| compound | symmetry | case | theory | result | measured |
|---|---|---|---|---|---|
| CsRbCd2SbBi | Pma2 | 2 + 2 superlattice | r²SCAN | ΔEf -0.5 eV per atom | - |
| Al2SeSBr2 | Pm | - | r2SCAN+D3(BJ) | ΔEf -1.3 eV per atom | - |
| CeAuGe | P6_3mc | - | r²SCAN | maximum local spin moment 0.763 μ_B | ordered moment = 1.1 μB (for Ce, neutron powder diffraction) |
| MoWBC2 | Pmm2 | 2 + 2 superlattice | r²SCAN | density of states within about 0.4 eV of the Fermi energy 0.431 states/eV per atom | - |